LiPF6 (R-3): calculated and measured properties

Lattice constant c
- calculated, PBE: 12.82 Å
- calculated, PBEsol: 12.67 Å
- calculated, r2SCAN: 12.56 Å
- measured: 12.658 Å (single crystal, single-crystal XRD)
- measured: 12.65 Å (rhombohedral, hexagonal axes)

Density
- calculated, PBEsol: 2.854 g/cm³
- calculated, r2SCAN+rVV10: 3.09 g/cm³
- calculated, PBE: 2.62 g/cm³
- calculated, r2SCAN: 2.95 g/cm³
- calculated, r2SCAN0: 3 g/cm³
- measured: 2.84 g/cm³

Formation energy
- calculated, r2SCAN+rVV10: -3.001 eV/atom
- calculated, r2SCAN: -2.961 eV/atom
- calculated, PBE: -2.719 eV/atom
- calculated, r2SCAN0: -3.072 eV/atom
- measured: -2296 kJ/mol, or -2.975 eV/atom (formation enthalpy, 298.15 K)